{"compound": "GeS (germanium monosulfide)", "system": "free-standing 2D crystal, uniaxial strain of +0.8% in the sheet plane, transverse to the shortest primitive vector", "method": "HSE06@PBE", "EA [eV]": 3.0}
{"compound": "cubic SZO", "experiment": "SrZrO3 (Pnma): volume = 13.79 Å³/atom (diffraction)", "method": "rSCAN", "average volume per atom [A^3/atom]": 14}
{"compound": "indium aluminum oxide In3AlO6", "space_group": "R3", "system": "+1.5% (11-20) biaxial strain, out-of-plane dimension fixed", "method": "DFT (r2SCAN)", "remark": "doubtful", "harmonic mean of the directional hole effective masses [m₀]": 2.550}
{"compound": "intermetallic CoAl3", "space_group": "Pm-3m", "system": "-1.2% axial strain in the [111] direction", "method": "WC", "remark": "doubtful", "mean Fermi velocity ⟨v_F⟩ [10⁵ m/s]": 5.553}
{"compound": "HfGeO4 (hafnium germanate)", "space_group": "R-3m", "experiment": "HfGeO4 (I41/a): volume = 10.34 Å³/atom (diffraction)", "method": "SevenNet-l3i5 (machine-learned potential)", "average volume per atom [A^3/atom]": 10}
{"compound": "Si3C2Ge", "space_group": "P63mc", "method": "PET-OMat-S (machine-learned potential)", "ΔH_f [eV per atom]": 0.2}
{"compound": "Ga4Se3S", "space_group": "P3m1", "method": "GW (G0W0@PBE)", "calculated electronic band gap [eV]": 1.9}
{"compound": "AuSn8Sb", "space_group": "C222", "system": "+4.5% biaxial strain in the (100) plane, other dimensions held", "method": "DFT-PBE", "remark": "doubtful", "density of states within about 0.2 eV of the Fermi energy [states/eV per atom]": 0.548, "elastic strain energy [meV/atom]": 30.40}
{"compound": "strontium iron tungsten oxide Sr3Fe2WO9", "space_group": "P63/mmc", "method": "DFT (r2SCAN)", "maximum local spin moment [μB]": 4.060}
{"compound": "K5AgS3", "space_group": "P-62m", "system": "+3% biaxial strain in the (0001) plane", "method": "DFT-PBEsol", "average volume per atom [A^3/atom]": 34}
{"compound": "scandium indium iron oxide ScIn2Fe3O9", "space_group": "Cmc21", "method": "PBE+U", "unit-cell edge length a [angstrom]": 10.16, "lattice parameter b [angstrom]": 5.864, "unit-cell edge length c [angstrom]": 12.06}
{"compound": "SnGeSiN4", "space_group": "Pm", "method": "PET-OMAD-S (machine-learned potential)", "compression modulus [GPa]": 160}